According to MACE-MPA-0+D3(BJ) (machine-learned potential), RbLaS2 (space group R-3m) (-1.6% uniaxial strain along [0001]) has an E_strained − E_unstrained of 1.213 meV/atom and a uniaxial stress (tension positive) of -0.799 GPa. According to DFT-r2SCAN, GaSc3O6 (space group R3) (-0.5% biaxial strain in the (0001) plane) has a cell volume per atom of 11.2 Å^3/atom. At the DFT-PBE level, Co2Si (space group P6_3/mmc) (at 10 GPa) shows a cell volume per atom of 10.3 Å^3/atom. When Co2Si (Pnma) at ambient pressure is measured, the volume is 10.89 Å³/atom (diffraction). At the DFT-PBEsol level, chalcopyrite CuGaSe2 (-0.8% biaxial strain in the (001) plane) (remark: doubtful: the gap is so narrow that the bands may be crossed or inverted) shows a computed smallest direct gap of 0.138 eV. Experiment gives unstrained CuGaSe2 (chalcopyrite, I-42d) a band gap of 1.63 eV (298 K, one of two listed values). According to PW91, IrPtO4 (space group Cmmm) has an electronic density of states near the Fermi level (within about 0.2 eV) of 0.664 states/eV per atom. According to DFT-r2SCAN, ordered Ge0.5Si0.5O2 (space group P321) (P321 order with 62% unlike pairs) has an E_form of -2.38 eV/atom. According to DFT-PBE, Cs3RbPt2Cl12 (space group P-4m2) has a static relative permittivity of 6.5. According to DFT-PBEsol, W3Mo (space group Pm-3m) has an E_form of 0.48 eV/atom.